Computed values

formula, space group, case, method, remark, result, expt.
Sn5Ge7, "P2, No. 3", "In_Ge defect (site 4 of 4), 1/14 substitution", MACE-MPA-0 (machine-learned potential), -, substitution energy E_sub 0.24 eV, -
Zr4CuN2, "P21/m, No. 11", "neutral v_Zr defect (4-fold site), 28 atoms/cell", DFT (PBEsol), -, density of electronic states g(E) within roughly 0.4 eV on either side of the Fermi level 0.565 states/eV per atom, -
Ta4CuTe4Se4, "I-4m2, No. 119", "neutral B_i defect, 26 atoms/cell", optB88-vdW, -, density of electronic states g(E) within roughly 0.4 eV on either side of the Fermi level 0.400 states/eV per atom, -
Cs5Hg19, "I4/m, No. 87", "Au_Hg defect (4-fold site), 1/19 substitution", DFT (PBEsol), -, density of electronic states g(E) within roughly 0.4 eV on either side of the Fermi level 0.357 states/eV per atom, -
CaBiO2I, I4mm, "(100) surface, 4.0 Å film", r2SCAN+D3(BJ), -, surface formation energy 0.63 J m⁻², -
RuAl12, "Im-3, No. 204", "neutral Ru_Al defect, 26-atom host supercell, Al-rich regime", hybrid DFT (HSE06), doubtful: it includes the strain energy of another functional's geometry, ΔEf 1.85 eV, -
HgZn2S2Te, "Imm2, No. 44", -, DFT (PBEsol), -, cell volume per atom 23.6 Å^3/atom, -
MnZrS3(100), "P21/m, No. 11", 13.9 Å thick, DFT (PBEsol), -, surface formation energy 0.89 J m⁻², -
LaNi2In, "P63/mmc, No. 194", "Y_La defect, 1/8 substitution", hybrid DFT (HSE06), -, density of electronic states g(E) within roughly 0.4 eV on either side of the Fermi level 0.523 states/eV per atom, -
AuCuSn2, "P3m1, No. 156", "In_Sn defect (site 4 of 8), 1/24 substitution", hybrid DFT (HSE06), -, density of electronic states g(E) within roughly 0.4 eV on either side of the Fermi level 0.291 states/eV per atom, -
La2LuScO6, "P-6m2, No. 187", -, DFT (PBEsol), -, E_form -3.51 eV per atom, -
Al5N3O3, "Pmm2, No. 25", "S_O defect (2-fold site), 1/12 substitution", hybrid DFT (HSE06), -, calculated largest spacing between adjacent energy levels near the Fermi level 3.857 eV; calculated energy gap between occupied and unoccupied states 3.857 eV, -
La2Sc2BiSb(100), "I4mm, No. 107", 4.5 Å thick, AM05, -, surface formation energy 1.10 J m⁻², -
MoAl5, "P6322, No. 182", "Mn_Mo defect, 1/6 substitution", hybrid DFT (HSE06), -, substitution energy E_sub 3.02 eV, -
NiIn2Te4, I-4, -, DFT (r2SCAN), -, density of electronic states g(E) within roughly 0.4 eV on either side of the Fermi level 0.743 states/eV per atom, -
Sc2CuS2Te2O14, P-1, -, DFT (PBEsol), doubtful: a reported test of magnetic order or of stability may not show what is said of it, mh* (harmonic average over directions) 3.560 m_0, -
Hf2TiS6, -, "neutral v_Ti defect in a sheet, 36 atoms/cell", DFT (r2SCAN), "doubtful: the moment doesn't fit the electron count, so bands are partly filled on this k-mesh", net μ_spin per cell 3 μ_B; maximum spin magnetic moment on a single atom 0.382 μ_B, -
ordered Cs2N3Br0.5Cl0.5, "Cmmm, No. 65", -, DFT (r2SCAN), -, calculated energy gap 4.50 eV, -
Hf3TaS2Se6, "P2/m, No. 10", "neutral v_Se defect (next to 1 Hf and 2 Ta), 36 atoms per supercell, pure elements as reference", HSE06+D3(BJ), doubtful: it includes the strain energy of another functional's geometry, ΔEf 2.85 eV, -
K2NiF4-type distrontium ruthenate(100), -, 7.7 Å thick, DFT (PBEsol), -, density of electronic states g(E) within roughly 0.2 eV on either side of the Fermi level 0.612 states/eV per atom, -
MoPtPd, -, "(110)-cut slab, about 11 Å thick, orientation given in the ordered crystal's axes, with silver in place of the outermost palladium", SG4, -, work function 4.98 eV, -
ordered Cu2Sn0.5Si0.5SeTe2, "Cm, No. 8", -, PET-OMAD-S (machine-learned potential), -, compression modulus 58 GPa, -
KAgF6, "R-3m, No. 166", "Hg_Ag defect, 1/4 substitution", PBEsol+D3(BJ), -, net μ_spin per cell 0.998 μ_B; maximum spin magnetic moment on a single atom 0.251 μ_B, -
NiCl2, P63mc, "S substituting for Cl (site 2 of 2), 1 in 16", DFT (LDA), doubtful: it includes the strain energy of another functional's geometry, substitution energy E_sub 1.21 eV, -
RuFe2Al3, "P4/mmm, No. 123", -, DFT (PBEsol), -, net spin moment 0.28 μ_B/atom, -
Nb4Mo, -, "(110)-cut slab, approximately 10 Å thick, {310} in cubic notation", hybrid DFT (HSE06), -, calculated energy gap 0.00 eV, -
ordered PbSe0.5Te0.5(100), "Pmn21, No. 31", 9.1 Å thick, hybrid DFT (HSE06), -, calculated energy gap 1.33 eV, "bulk PbSe0.5Te0.5 (alloy, Fm-3m): band gap 0.3 eV (300 K, optical gap)"
CsInBr3(010), "P-1, No. 2", 7.5 Å thick, HISS, -, calculated minimum vertical band gap 4.190 eV, -
Zn3STeSe, "Cc, No. 9", -, PET-MAD-S 1.6 (machine-learned potential), -, Hill-averaged shear modulus GH 28.82 GPa; Young's modulus (Voigt–Reuss–Hill average) 74.33 GPa; maximum phonon frequency at Γ (simulation cell) 292.5 cm⁻¹; ΔE_mix vs. Cc Zn3SSe2 and Cc Zn3STe2 8.708 meV/atom; polycrystalline Poisson's ratio ν (Hill average) 0.290; longitudinal acoustic velocity (polycrystalline average) 4.349 km/s, -
Co6Fe3AlIn2, Immm, -, r2SCAN+rVV10, -, density of electronic states g(E) within roughly 0.4 eV on either side of the Fermi level 0.542 states/eV per atom; spin polarisation near the Fermi level -36.02 %; maximum spin magnetic moment on a single atom 3.039 μ_B; ΔE_mix vs. Fm-3m Co2FeAl and Fm-3m Co2FeIn 8.920 meV/atom, -
IrCoNiAl3(010), "Amm2, No. 38", 4.1 Å thick, DFT (r2SCAN), -, mean nearest-neighbor separation 2.486 Å; slab thickness d between the centres of the outermost atoms 2.141 Å; minimum distance between any two atoms 2.462 Å, -
MnPdNiGa, "I-4m2, No. 119", -, DFT (PBEsol), -, density of electronic states g(E) within roughly 0.4 eV on either side of the Fermi level 0.461 states/eV per atom; spin polarisation near the Fermi level -12.19 %; maximum spin magnetic moment on a single atom 3.500 μ_B, -